Computed values

At the r²SCAN level, wurtzite indium arsenide (space group P63mc, #186) (under biaxial strain of -3% in the (0001) plane) (remark: without LO-TO splitting) shows a highest phonon wavenumber at q = 0 (without LO–TO splitting) of 225 cm-1. Experiment gives InAs (P63mc) a highest zone-centre phonon of 217.2 cm⁻¹ (nanostructure, 78 K, Raman scattering).
According to LAK, fluorite-type platinum dialuminide (space group Fm-3m, #225) (uniaxially strained by -3.6% along [001]) has a near-Fermi-level density of states (DOS, window half-width ≈ 0.2 eV) of 0.376 states/eV per atom, a mean Fermi velocity ⟨vF⟩ of 10.26 10⁵ m/s, a strain energy of 7.298 meV/atom and a uniaxial stress (+ tensile, − compressive) of -3.881 GPa.
According to r²SCAN, GaAlSe3 (space group Cc, #9) has an electron band mass of 0.24 m_e.
According to rSCAN, HfAg2 (space group P6/mmm, #191) has a heat of formation of 0.01 eV per atom.
At the GGA-PBEsol level, NaLi2ScP2 (space group P-3m1, #164) shows a Hill-averaged shear modulus GH of 40.41 GPa, a Young's modulus (Voigt–Reuss–Hill average) of 89.81 GPa, a stiffness matrix element C11 of 130.7 GPa, a stiffness matrix element C12 of 25.30 GPa and a stiffness matrix element C13 of 16.34 GPa.
According to HSE, YAgSn2S4 (space group P2/m) (+2% uniaxial strain along [001], other dimensions held) has a calculated Eg (direct) of 1.430 eV.
At the PET-OMat-S (machine-learned potential) level, SrZnGa (space group P63/mmc, #194) shows a stiffness matrix element C44 of 24.45 GPa, a Poisson's ratio from the Hill-averaged bulk and shear moduli of 0.266, a longitudinal sound speed in the polycrystalline material of 3.540 km/s, an aggregate shear-wave velocity VS of 2.000 km/s and a θD from the mean sound velocity of 226.2 K.
At the BEEF-vdW level, In3AlP3Sb (space group R3m) (+3.38% shear strain between [0001] and [11-20]) (remark: without LO-TO splitting) shows a highest phonon wavenumber at q = 0 (without LO–TO splitting) of 326 cm-1.
According to GGA-PBEsol, K2Na2Cu4TeSe3 (space group Cm, #8) has a V/N of 22.6 Å³/atom.
At the GGA-PBEsol level, Sr2Ir2InSi (space group P4mm, #99) shows a lowest zone-center optical phonon frequency (negative if imaginary) of 88.33 cm-1, a phonon-limited basal-plane resistivity at room temperature of 40.06 micro-ohm cm, a phonon-limited resistivity along the c axis at room temperature of 30.60 micro-ohm cm, a total EPC strength λ of 0.285 and an electron mean free path (EMFP) at room temperature of 6.537 nm.
According to GGA-PBEsol, NaMnSb (space group P4/nmm) (-0.5% uniaxial strain along [100]) has a max. Γ phonon freq. (computed cell) of 203.6 cm-1, a largest local magnetic moment (spin contribution) of 3.889 μ_B, a strain energy of 0.098 meV/atom and a uniaxial stress (+ tensile, − compressive) of -0.253 GPa. When unstrained NaMnSb (PbFCl type, P4/nmm) is measured, the ordered moment is 4.08 μB (for Mn, extrapolated to 0 K).
At the vdW-DF level, NaSi (sodium silicide) (space group P3m1, #156) shows a calculated bandgap of 0.00 eV.